formula  space group  case  expt.  method  remark  result
tetragonal Ni4Rh3(001) surface  I4/mmm, no. 139  slab thickness = 12.2 Å  -  r2SCAN  -  surface energy 2.38 J m⁻²
monoclinic Hg2SnZnPb4Te8  C2/m, no. 12  -  -  r2SCAN  -  volume per atom 31.4 Å3/atom
tetragonal Cu5Au4Ni(110) surface  P4/mmm, no. 123  slab thickness = 6.2 Å  -  r2SCAN  -  average nearest-neighbor distance ⟨dNN⟩ 2.572 Å; slab thickness d between the centres of the outermost atoms 4.136 Å; closest atom–atom distance 2.358 Å
tetragonal CdPb4S5(110) surface  I4, no. 79  slab thickness = 19.4 Å  -  HSE06  -  computed smallest direct gap 1.808 eV
Fe4Pt3Ni7  P4/mmm  Mn substituting for Ni (site 1 of 4), 14.3% Mn  -  AM05  -  D(E) averaged from about 0.4 eV below to about 0.4 eV above EF 1.137 states/eV per atom; spin polarisation near the Fermi level -23.92 %; net spin magnetisation per cell 16.6 μ_B; maximum spin magnetic moment on a single atom 2.708 μ_B
FeGa3  P42/mnm  Ir substituting for Fe, 1 in 8  -  BEEF-vdW  -  net spin magnetisation per cell 0.919 μ_B; maximum spin magnetic moment on a single atom 0.342 μ_B
tetragonal Sn2Ru  I4/mcm, no. 140  Os at the Ru position, sublattice concentration 1/8  -  r2SCAN+SOC  doubtful: it includes the strain energy of another functional's geometry  substitutional energy 0.87 eV
pyrite-type PdSe2(001) surface  -  slab thickness = 6.2 Å  -  LDA  doubtful: it includes the strain energy of another functional's geometry  surface energy 0.69 J m⁻²
tetragonal Al2AgTi  I-4m2, no. 119  -  -  r2SCAN  -  a-axis lattice constant 3.903 Å; lattice parameter c 8.504 Å
hexagonal AlRuZr(10-10) surface  P-62m, no. 189  slab thickness = 21.0 Å  -  MS-B86bl  -  D(E) averaged from about 0.2 eV below to about 0.2 eV above EF 0.675 states/eV per atom
CaIr2Zn4  I4/mmm  (101) surface, 4.1 Å film  -  r2SCAN  -  average nearest-neighbor distance ⟨dNN⟩ 2.553 Å; slab thickness d between the centres of the outermost atoms 2.726 Å; closest atom–atom distance 2.507 Å
monoclinic Mo7TaN8  Cm, no. 8  C at the N position (site 5 of 6), sublattice concentration 1/16  -  r2SCAN  -  a-axis lattice constant 10.05 Å; unit-cell edge length b 5.748 Å; lattice parameter c 5.637 Å; mean distance between the dopant and its 6 nearest neighbours 2.163 Å; atomic volume change ΔΩ/Ω0 0.066 %
monoclinic ordered Al0.375In0.625P  C2/m, no. 12  -  -  MS1  -  D(E) averaged from about 0.4 eV below to about 0.4 eV above EF 0.223 states/eV per atom
orthorhombic PdLa3Ge3(100) surface  Imm2, no. 44  slab thickness = 10.6 Å  -  BEEF-vdW  -  WF 3.21 eV
hexagonal CrHf4N3  P63/mmc, no. 194  -  -  PBEsol+DMFT  -  largest long-lived d-shell local moment in the paramagnetic state 3.244 μ_B; largest instantaneous d-shell magnetic moment 3.596 μ_B
trigonal NaKTeBr6  P312, no. 149  neutral interstitial Li, periodic cell with 27 atoms  -  SCAN  -  net spin magnetisation per cell 1 μ_B; maximum spin magnetic moment on a single atom 0.114 μ_B
triclinic ReNbS4  P-1, no. 2  two-dimensional crystal, layer number N = 1  -  LDA  -  D(E) averaged from about 0.2 eV below to about 0.2 eV above EF 0.339 states/eV per atom
Ni3S4  I41/amd  -  -  PBEsol  -  D(E) averaged from about 0.4 eV below to about 0.4 eV above EF 0.613 states/eV per atom
monoclinic MoTaS3Te  Pm, no. 6  As at the S position (site 1 of 6), sublattice concentration 1/12  -  r2SCAN+D3(BJ)  -  substitutional energy 1.89 eV
In2SSeTe  -  two-dimensional crystal  -  r2SCAN  doubtful  WF 5.28 eV
tetragonal AlFe2B2(100) surface  P4/mbm, no. 127  slab thickness = 8.3 Å  bulk AlFe2B2 (Cmmm): band gap 0 eV (metallic, no gap)  r2SCAN  -  computed band gap 0.00 eV
rhombohedral ScKS2  R-3m, no. 166  P at the S position, sublattice concentration 1/14  -  HSE06  -  substitutional energy 3.39 eV
tetragonal CaBaSb  P4/nmm, no. 129  -  -  r2SCAN-L  doubtful: it includes the strain energy of another functional's geometry  formation energy from the elements -0.96 eV per atom
orthorhombic Ga3Al2Sb3Se3  Pmm2, no. 25  -  -  r2SCAN  -  formation energy from the elements -0.44 eV per atom
monoclinic ordered Mg0.5Cd0.5Te0.25S0.75  Cm, no. 8  -  -  HSE06  doubtful  hole effective mass (harmonic mean over directions) 0.475 mₑ
triclinic RhCa3Sr  P-1, no. 2  -  -  SCAN+rVV10  doubtful: it includes the strain energy of another functional's geometry  formation energy from the elements -0.23 eV per atom
rhombohedral VTiZr2C4  R3m, no. 160  -  -  PET-MAD-S 1.6 (machine-learned potential)  -  elastic stiffness constant C44 178.6 GPa; Voigt-Reuss-Hill Poisson ratio ν_VRH 0.207; polycrystalline longitudinal sound velocity 8.647 km s⁻¹; aggregate shear-wave velocity VS 5.256 km s⁻¹; Debye temperature derived from elastic moduli 769.8 K
monoclinic ZnCu2SiSe3Te  Cm, no. 8  neutral Zn on the Si site, 32-atom host supercell, chemical potentials taken from the elemental phases  -  mBEEF  doubtful: it includes the strain energy of another functional's geometry  E_form 0.02 eV
Mg2AgInSe4  Cm  (010) surface, 8.5 Å film  -  r2SCAN  -  conduction band minimum below the vacuum level 4.11 eV
Rh3Cu3S8  R-3m  P substituting for S (next to 1 Cu and 3 Rh), 12.5% P  -  mTASK  -  D(E) averaged from about 0.4 eV below to about 0.4 eV above EF 0.630 states/eV per atom
rhombohedral InHf2C(11-20) surface  R3m, no. 160  slab thickness = 6.6 Å  -  HSE12s  -  D(E) averaged from about 0.2 eV below to about 0.2 eV above EF 0.649 states/eV per atom
GdO2  C2/m  (010) surface, 5.8 Å film  -  r2SCAN  -  conduction band minimum below the vacuum level 1.28 eV